When tetragonal RbAgF$_{3}$ (I4/mcm, no. 140) is calculated with DFT-LDA, the mean density of states in a window of roughly ±0.4 eV centred on E$_{F}$ is 0.266 states/eV per atom.
We ran LAK on hexagonal Sc$_{3}$TiC$_{2}$ (P6$_{3}$/mmc, no. 194) (P = 6 GPa) and found that its magnetic moment per atom is 0.52 μB/atom.
We ran HSE06 hybrid DFT on tetragonal CuLaOTe (P4/nmm, no. 129) and found that its theoretical E$_{g}$ (direct) is 2.245 eV. Measurements on CuLaOTe (P4/nmm) find a band gap of 2.31 eV (293 K, optical absorption edge).
We ran DFT (PBEsol) on monoclinic ordered Hg$_{0.8}$Zn$_{0.2}$Se$_{0.2}$Te$_{0.8}$ (Cm, no. 8) (constrained to the Cd$_{4}$ZnSeTe$_{4}$ lattice) and found that its average nearest-neighbour interatomic distance is 2.667 Å and its average Hg-site bond length (4 nearest neighbors) is 2.776 Å.
We ran PET-OMAD-S (machine-learned potential) on rhombohedral BeCd$_{3}$Te$_{3}$S (R3m, no. 160) and found that its incompressibility is 48 GPa.
We ran DFT (PBEsol) on tetragonal Nb$_{2}$Ge (I4/mcm, no. 140) and found that its atomic volume is 16.7 Å^3/atom.
When orthorhombic ordered In$_{0.5}$Ga$_{1.5}$NAs (Cmm2, no. 35) is calculated with PET-OMAD-S (machine-learned potential), the isotropic shear modulus μ (Hill approximation) is 41.95 GPa, the E$_{VRH}$ is 109.8 GPa, the Poisson's ratio (Voigt–Reuss–Hill average) is 0.309, the theoretical Vickers hardness (H$_{v}$, empirical model) is 6.334 GPa, the longitudinal wave speed c$_{L}$ in a polycrystal is 5.054 km/s and the aggregate shear-wave velocity V$_{S}$ is 2.658 km/s.
When hexagonal Ta$_{4}$ZnSnC$_{2}$ (P-6m2, no. 187) is calculated with vdW-DF (remark: doubtful: it includes the strain energy of another functional's geometry), the E$_{f}$ is -0.34 eV/atom.
When monoclinic ordered PbS$_{0.4}$Se$_{0.4}$Te$_{0.2}$ (C2/m, no. 12) is calculated with HSE06 hybrid DFT (remark: doubtful), the effective mass of electrons is 0.15 m0.
We ran HSE06 hybrid DFT on ScPt6Cd (P4/mmm) (on the lattice of ScPt6Zn) and found that its mean density of states in a window of roughly ±0.2 eV centred on E$_{F}$ is 0.620 states/eV per atom, its isotropic shear modulus μ (Hill approximation) is 91.73 GPa, its E$_{VRH}$ is 246.5 GPa, its C$_{11}$ is 350.3 GPa, its C$_{12}$ is 213.7 GPa and its C$_{13}$ is 223.3 GPa.
We ran HSE06 hybrid DFT on monoclinic Pb$_{2}$GeS$_{4}$ (P2$_{1}$/m, no. 11) and found that its density is 5.659 g/cm³, its average nearest-neighbour interatomic distance is 2.382 Å, its a-axis lattice constant is 6.805 Å, its cell length b is 6.628 Å, its lattice parameter c is 8.415 Å and its interaxial angle β in the conventional cell is 107.9 °.
We ran DFT (PBEsol) on tetragonal Ca$_{2}$Ni$_{4}$AgSb$_{3}$ (P-4m2, no. 115) and found that its atomic volume is 18.6 Å^3/atom.
We ran DFT (PBEsol) on monoclinic CuGaTeS (Cc, no. 9) (-2% isotropic strain within the (001) plane) and found that its atomic volume is 21.8 Å^3/atom.
We ran PBE+U on tetragonal Cs$_{2}$KNi$_{2}$F$_{7}$ (I4/mmm, no. 139) and found that its atomic volume is 16.7 Å^3/atom.
When orthorhombic ZrV$_{2}$C (Cmcm, no. 63) (-2.4% isotropic strain within the (010) plane) is calculated with DFT (PBEsol), the mean density of states in a window of roughly ±0.2 eV centred on E$_{F}$ is 0.746 states/eV per atom, the ΔE vs. the undeformed cell is 19.20 meV per atom and the direction-averaged in-plane stress σ$_{ip}$ (positive for tension) is -10.27 GPa.
When NaCaAs (F-43m) (on the lattice of NaCaP) is calculated with r2SCAN meta-GGA, the median photon energy of the optical transitions is 4.590 eV.
We ran r2SCAN meta-GGA on V3Fe4 (I4/mmm) (-1% biaxial strain in the (001) plane) (remark: doubtful) and found that its magnetic moment per atom is 0.88 μB/atom.
When hexagonal KCuH$_{3}$ (P6$_{3}$/mmc, no. 194) is calculated with PET-OMat-S (machine-learned potential), the incompressibility is 29 GPa.
We ran DFT (PBEsol) on Sc8Au6InSn (C2/m) and found that its atomic volume is 19.6 Å^3/atom.
When orthorhombic PbZn$_{2}$O$_{3}$ (Immm, no. 71) (P = 5 GPa) is calculated with r2SCAN+D3(BJ), the theoretical E$_{g}$ (direct) is 2.272 eV.
When trigonal V$_{2}$CoNi$_{2}$Si$_{4}$ (P3m1, no. 156) is calculated with OFR2, the atomic volume is 13.3 Å^3/atom.
When tetragonal Fr$_{2}$PtH$_{4}$ (I4/mmm, no. 139) is calculated with r2SCAN meta-GGA (remark: doubtful), the hole conductivity effective mass (directional harmonic mean) is 5.271 m0.
When monoclinic Sn$_{4}$PtS$_{10}$ (C2/m, no. 12) is calculated with evGW@r2SCAN, the theoretical bandgap is 2.49 eV.
When cubic W$_{3}$Sn (Pm-3n, no. 223) is calculated with r2SCAN+rVV10, the atomic volume is 16.5 Å^3/atom.
We ran PET-MAD-S 1.6 (machine-learned potential) on tetragonal Na$_{2}$CdSiSe$_{4}$ (I-42m, no. 121) and found that its E$_{f}$ is -0.90 eV/atom.
We ran MACE-MPA-0+D3(BJ) (machine-learned potential) on Rb2SBr4 (I4/mmm) and found that its incompressibility is 13 GPa.
We ran r2SCAN+rVV10 on tetragonal ordered Ge$_{0.5}$Sn$_{0.5}$OBr (P4mm, no. 99) and found that its density is 5.863 g/cm³, its average nearest-neighbour interatomic distance is 2.435 Å, its a-axis lattice constant is 3.643 Å, its lattice parameter c is 8.179 Å and its average Ge-site bond length (4 nearest neighbors) is 2.148 Å.
We ran HSE06 hybrid DFT on MgPb4S5 (R-3m) (-1.5% uniaxial strain along [11-20]) and found that its atomic volume is 24.5 Å^3/atom.
When B2 PdAl (Pm-3m, no. 221) (constrained to the PdGa lattice) is calculated with DFT-LDA, the mean density of states in a window of roughly ±0.2 eV centred on E$_{F}$ is 0.317 states/eV per atom, the average band velocity magnitude at E$_{F}$ is 9.775 10⁵ m/s, the isotropic shear modulus μ (Hill approximation) is 53.58 GPa, the E$_{VRH}$ is 145.4 GPa, the C$_{11}$ is 204.3 GPa and the C$_{12}$ is 152.2 GPa.
We ran B3LYP on trigonal AgScS$_{2}$ (P3m1, no. 156) and found that its theoretical bandgap is 3.05 eV.
When orthorhombic Ba$_{4}$CoCuSi$_{6}$ (Fmm2, no. 42) is calculated with SevenNet-0 (machine-learned potential), the atomic volume is 25.1 Å^3/atom.
When rhombohedral NiGaSn$_{2}$O$_{6}$ (R3, no. 146) is calculated with AM05, the magnetic moment per atom is 0.14 μB/atom.